{"formula": "orthorhombic As1 V2", "sg": "Pmmn", "xc": "PBEsol", "total magnetic moment per atom [Bohr magnetons per atom]": 0.0}
{"formula": "cubic Rb1 S1 Tl1", "sg": "F-43m", "xc": "r2SCAN+rVV10", "crystal density [g/cm³]": 5.09, "cohesive energy [eV/atom]": 2.81}
{"formula": "trigonal Cu2 Ge1 Se3", "sg": "P3", "experiment": "Cu2 Ge1 Se3 (Imm2): density 5.57 g/cm³", "xc": "r2SCAN", "crystal density [g/cm³]": 5.53, "energy above the convex hull of competing phases [meV per atom]": 93, "cohesive energy [eV/atom]": 3.42, "electronic density of states at the Fermi level N(EF) [per eV per atom]": 0.47}
{"formula": "rhombohedral Gd1 N2 Ti1", "sg": "R-3m", "xc": "r2SCAN", "total magnetic moment per atom [Bohr magnetons per atom]": 1.7}
{"formula": "BiCdO2Cl", "sg": "P21/m", "xc": "r2SCAN", "formation energy from the elements [eV/atom]": -1.4}
{"formula": "monoclinic B2 Ca1 O6 Si1", "sg": "C2/c", "xc": "PBE", "formation energy from the elements [eV/atom]": -2.5}
{"formula": "monoclinic K1 Na1 O6 V2", "sg": "C2", "experiment": "K1 Na1 O6 V2 (C2/c): volume 15.07 Å³/atom (296 K, diffraction)", "xc": "r2SCAN", "V/N [Å3/atom]": 16}
{"formula": "trigonal Cd1 Hg3 S4", "sg": "P3121", "xc": "r2SCAN", "theoretical bandgap [eV]": 1.4}
{"formula": "TlCr3V2S8", "sg": "Cm", "xc": "a test of r2SCAN's magnetic order (no splitting calculated)", "HSE06 mean altermagnetic band splitting [eV]": 0.000}
{"formula": "tetragonal As1 B2 Pt1 Sc4", "sg": "I4/mcm", "xc": "r2SCAN", "remark": "the magnetic order is undecided", "maximum local magnetic moment [μB]": 0.07, "net magnetization [T]": 0.06, "magnitude of the spin polarization at the Fermi level [%]": 13, "min(E_non-FM) − EFM [meV per magnetic atom]": 2.4}
{"formula": "rhombohedral Ca2 Nb1 O6 Y1", "sg": "R3", "xc": "r2SCANh", "theoretical lowest direct bandgap [eV]": 5.54, "crystal density [g/cm³]": 4.37, "energy above the convex hull of competing phases [meV per atom]": 19}
{"formula": "EuAg", "sg": "Pnma", "xc": "PBE", "total magnetic moment per atom [Bohr magnetons per atom]": 3.6}
{"formula": "orthorhombic Bi1 Fe1 O3", "sg": "Pbam", "xc": "PBE+U", "formation energy from the elements [eV/atom]": -1.6}
{"formula": "MnFe3Rh4", "sg": "Im-3m", "xc": "r2SCAN", "crystal density [g/cm³]": 9.68, "energy above the convex hull of competing phases [meV per atom]": -4, "cohesive energy [eV/atom]": 5.18, "electronic density of states at the Fermi level N(EF) [per eV per atom]": 0.41}
{"formula": "orthorhombic Ir3 La2 Os1 Si4", "sg": "C222", "xc": "PBE", "shear modulus [GPa]": 99.1, "Young's modulus E [GPa]": 243}
{"formula": "Mn7Fe2Sb8", "sg": "P3m1", "xc": "r2SCAN", "total magnetic moment per atom [Bohr magnetons per atom]": 1.8}
{"formula": "cubic B12 Sc1", "sg": "Fm-3m", "xc": "PBE", "formation energy from the elements [eV/atom]": -0.2}
{"formula": "rhombohedral Cu7 Na3 S7", "sg": "R3m", "xc": "PBEsol", "formation energy from the elements [eV/atom]": -0.5}
{"formula": "orthorhombic As3 Cs1 Zr5", "sg": "Cmcm", "xc": "r2SCAN", "total magnetic moment per atom [Bohr magnetons per atom]": 0.0}
{"formula": "tetragonal Co2 Ho1 Si2", "sg": "I4/mmm", "xc": "PBE", "remark": "4f moments left out", "total magnetic moment per atom [Bohr magnetons per atom]": 0.0}
{"formula": "cubic As1 I6 Tl3", "sg": "Fm-3m", "xc": "HSE06", "theoretical lowest direct bandgap [eV]": 0.70}
{"formula": "NdZn5", "sg": "P6/mmm", "xc": "r2SCAN", "formation energy from the elements [eV/atom]": -0.4}
{"formula": "cubic Nb1 Po4 Tl3", "sg": "I-43m", "xc": "r2SCAN+rVV10", "theoretical bandgap [eV]": 1.3}
{"formula": "rhombohedral Cr1 Lu3 O6", "sg": "R3", "xc": "a learned potential, on a structure that the potential relaxed and DFT didn't", "MLIP-relaxed volume (no DFT relaxation) [Å3/atom]": 12.39, "formation energy from a machine-learning potential on its own relaxed structure without DFT relaxation [eV/atom]": -3.508, "machine-learned force field energy above the hull of competing phases (MLFF-optimised geometry, not optimised by DFT) [meV per atom]": 98}